Simulation summary

Y2C2IBr, atomically thin sheet by PBE (remark: doubtful: it includes the strain energy of another functional's geometry) => formation energy -1.1 eV/atom
Na2LiRh3O6 in C2/m by PBE => formation energy -1.1 eV/atom
Ga6Te5Se, sheet by r2SCAN (remark: doubtful: it includes the strain energy of another functional's geometry) => formation energy -0.5 eV/atom
copper indium telluride (CuInTe2) in P-4m2, No. 115, atomically thin sheet, 1 ML by PET-OMat-S+D3(BJ) (machine-learned potential) => formation energy 0.1 eV/atom
WMoN2 in P3m1, No. 156 by SevenNet-l3i5 (machine-learned potential) => formation energy -0.2 eV/atom
BiF3 in Pnma by PET-MAD-S 1.6 (machine-learned potential) (remark: doubtful: it relaxed to a cell whose proportions differ from the given one's by over 8%) => formation energy -2.6 eV/atom [experimental value: formation enthalpy -899.6 kJ/mol (solution calorimetry)]
TiCo6Si6 in P6/mmm, No. 191 by rSCAN (remark: doubtful: it includes the strain energy of another functional's geometry) => formation energy -0.4 eV/atom
InGaO3 in R32, No. 155 by PBEsol+D3(BJ) => formation energy -1.8 eV/atom